Formula & Space group & System & Theory & Remark & Result & measured \\
\hline
Pd$_{3}$Se$_{4}$ & Fd-3m, no. 227 & - & r2SCAN & - & bulk modulus 97 GPa & - \\
Lu$_{2}$Br$_{5}$ & P2$_{1}$/m, no. 11 & [010] axis strained by +3%, remaining dimensions unchanged & r²SCAN+SOC & doubtful: the average over energy may be far from the value at the Fermi level itself, and can even change the other way & density of states within about 0.4 eV of the Fermi level 0.370 states/eV per atom & - \\
GaBN2 & R3m & - & PET-OMAD-S (machine-learned potential) & - & formation energy -0.6 eV/atom & - \\
LaPd$_{4}$Al$_{3}$ & C2/m, no. 12 & -2% (0001) biaxial strain & PBEsol & doubtful: it relaxed to a cell whose proportions differ from the given one's by over 8% & calculated band gap 0.0 eV & - \\
C$_{5}$H$_{5}$BrClN & Pca2$_{1}$, no. 29 & - & rVV10 & - & calculated smallest direct gap 2.671 eV & - \\
TiOF$_{2}$ & C2/c, no. 15 & at the lattice parameters of VOF$_{2}$ & HSE06 & - & calculated band gap 3.8 eV & unstrained TiOF2 (cubic, Pm-3m): band gap 2.97 eV (powder, UV-Vis diffuse reflectance) \\
HfSiC2 & P3m1 & - & PET-OMat-S (machine-learned potential) & - & volume 13 Å³/atom & - \\
UAs & Pm-3m & - & MACE-MPA-0 (machine-learned potential) & - & bulk modulus 103 GPa & bulk modulus 121.6 GPa (8-coordinate, high-pressure phase) \\